Computed values

* Sc2CuAuTe4 (I-42m): HISS computed band-gap energy 2.0 eV
* AgNa4Cl5 (R-3m): SevenNet-l3i5 (machine-learned potential) lowest zone-centre optic mode frequency (negative when imaginary) 38.68 1/cm
* LaSeCl (F-43m): G0W0+BSE (remark: doubtful) lowest direct exciton binding energy 0.685 eV, lowest dipole-allowed exciton energy 3.666 eV, strong-absorption onset (α = 10 μm⁻¹) 3.524 eV, reflectance at 589 nm 18.34 %, n(589 nm) 2.498
* AlFe2La (R-3m): HSE (remark: doubtful) lowest zone-centre optic mode frequency (negative when imaginary) 94.07 1/cm
* CdCo2Ge2 (C2/m): GGA-PBEsol average DOS within approximately ±0.4 eV of the Fermi level 0.905 states/eV per atom
* Hg2PbTeSSe (P2_1), fixed CdHg2TeSSe cell: r²SCAN (remark: without LO-TO splitting) ω_max(Γ) 317 1/cm
* CdO (R3m): PET-OMAD-S (machine-learned potential) volume per atom 16 Å³/atom; vs measured: CdO (Fm-3m): volume = 12.94 Å³/atom (diffraction)
* NbLuS4 (P2/c): optB88-vdW computed minimum direct band gap 0.802 eV